Task: estimate the r2SCAN+SOC result for RbBeF3 [P212121].
Answer: r²SCAN bandgap including SOC 7.74 eV

Task: estimate the r2SCAN+SOC result for RbLi4NbO5 [P-1].
Answer: r²SCAN bandgap including SOC 4.46 eV

Task: estimate the r2SCAN+SOC result for NiO2 [R-3m].
Answer: r²SCAN bandgap including SOC 1.35 eV

Q: What does r2SCAN+SOC give for SrAgScSe3 [P21/m]?
A: The r²SCAN bandgap including SOC is 0.88 eV.

Task: estimate the r2SCAN+SOC result for MgSe2 [C2/m].
Answer: r²SCAN bandgap including SOC 0.10 eV

Task: estimate the r2SCAN+SOC result for C18H14N2O3S [P-1].
Answer: r²SCAN bandgap including SOC 2.24 eV

Task: estimate the r2SCAN+SOC result for K2Cd(CO3)2 [R-3m].
Answer: r²SCAN bandgap including SOC 3.32 eV

Q: What does r2SCAN+SOC give for CsCaPO4 [P21/m]?
A: The r²SCAN bandgap including SOC is 5.71 eV.

Q: What does r2SCAN+SOC give for vacancy-ordered double perovskite Cs2PtBr6 [Fm-3m]?
A: The r²SCAN bandgap including SOC is 1.43 eV.
In the lab, Cs2PtBr6 (Fm-3m) shows an optical gap of 1.88 eV (powder).

Q: What does r2SCAN+SOC give for Tl2SeBr2Cl4 [I4/mmm]?
A: The r²SCAN bandgap including SOC is 2.09 eV.

Task: estimate the r2SCAN+SOC result for CeHfTi2O8 [I-4].
Answer: r²SCAN bandgap including SOC 1.96 eV

Q: What does r2SCAN+SOC give for Y3BiO7 [P-1]?
A: The r²SCAN bandgap including SOC is 2.13 eV.